Simulation summary

Within DFT-r2SCAN, NbPF (space group P-6m2, #187) is found to have a calculated band gap of 0.00 eV. MgZnAl4O8 (space group F-43m) (at 20 GPa) was studied in HSE06@PBE, where its calculated band gap equals 6.99 eV. TaMoSe2Te2 (space group P-6m2) was studied in WC, where its calculated band gap equals 0.00 eV. Within WC, PtIrW2 (space group Pmm2, #25) (-2.25% (100) biaxial strain) is found to have a calculated band gap of 0.00 eV. As measured, SnGe7 (alloy, Fd-3m) has a band gap of 0.46 eV (film, 295 K, photoluminescence peak). Within DFT-r2SCAN, SnGe7 (space group Pmm2) is found to have a calculated band gap of 0.00 eV. Experimentally, AlLaO3 (R-3c) has a band gap of 5.6 eV (single crystal, optical measurement). Within GW (G₀W₀@PBE), cubic AlLaO3 (space group Pm-3m, #221) is found to have a calculated band gap of 4.74 eV. Experiment gives unstrained PbSeO3 (P21/m) a band gap of 3.17 eV. Within PBE0@PBE, PbSeO3 (space group P21/m, #11) (+0.5% axial strain in the [100] direction) is found to have a calculated band gap of 4.69 eV. Within revPBE+D3(BJ), InAl2As3 (space group P3m1) (-1% biaxial strain in the (0001) plane) is found to have a calculated band gap of 1.06 eV. Within HSE06@PBE, HfZrO4 (space group P-4m2, #115) is found to have a calculated band gap of 6.27 eV. In the lab, SiO2 (P42/mnm) shows an optical gap of 8.75 eV (single crystal, 290 K, optical absorption threshold). Within B3LYP, stishovite (SiO2) (space group P42/mnm) is found to have a calculated band gap of 7.45 eV. Experiment gives Ge2Sb2Te5 (hexagonal, P-3m1) at ambient pressure an optical gap of 0.5 eV. hexagonal Ge2Sb2Te5 (at p = 3 GPa) was studied in PBE0 (remark: doubtful: the run may have ended in a false, metastable or unconverged electronic or spin state), where its calculated band gap equals 0.52 eV. Zn2SSe (space group P3m1, #156) (-1.5% axial strain in the [11-20] direction) was studied in HSE06@PBE, where its calculated band gap equals 2.42 eV. When V2O5 (Pmmn) is measured, the band gap is 2.1 eV. alpha-V2O5 (space group Pmmn, #59) was studied in DFT-HSE06, where its calculated band gap equals 3.23 eV. Within revPBE, Sc2InN3 (space group I4/mmm) (-1.5% biaxial strain in the (001) plane, other dimensions held) is found to have a calculated band gap of 0.57 eV. Within HSE06@PBE, Sn5MgO6 (space group P3m1, #156) is found to have a calculated band gap of 1.82 eV. ZrSn2S6 (space group C2/m) (-0.75% biaxial strain in the (001) plane) was studied in HSE06@PBE, where its calculated band gap equals 1.66 eV. Experiment gives Al0.5In0.5N (alloy, wurtzite, P63mc) an optical gap of 2.56 eV (film, sputtered on sapphire, degenerate n-type 10^20-10^21 cm-3, Burstein-Moss shifted). InAlN2 (space group Cm, #8) (+1.5% biaxial (001) strain at constant perpendicular cell length) was studied in DFT-HSE06, where its calculated band gap equals 2.23 eV. Within revPBE, lonsdaleite Ge (+1% axial strain in the [11-20] direction) is found to have a calculated band gap of 0.00 eV. Cd6SSe5 (space group P3m1, #156) (shear strain of +1.12% between the [0001] and [11-20] directions) was studied in HSE06@PBE, where its calculated band gap equals 1.33 eV. Within GLLB-SC, a sheet of BiCl3 (+2.4% biaxial strain in its plane) is found to have a calculated band gap of 5.45 eV. Within TASK, GaInSe2 (space group I222, #23) (+2% (001) biaxial strain) is found to have a calculated band gap of 0.82 eV. RuMo2 (space group I4/mmm) was studied in vdW-DF-cx, where its calculated band gap equals 0.00 eV. Within DFT-PBE, perovskite-type RbNbO3 (space group Amm2) (-3% biaxial strain in the (001) plane) is found to have a calculated band gap of 2.96 eV. Within DFT-PBEsol, CsGeBrI2 (space group Pm) (on the lattice of CsGeClI2) is found to have a calculated band gap of 0.35 eV.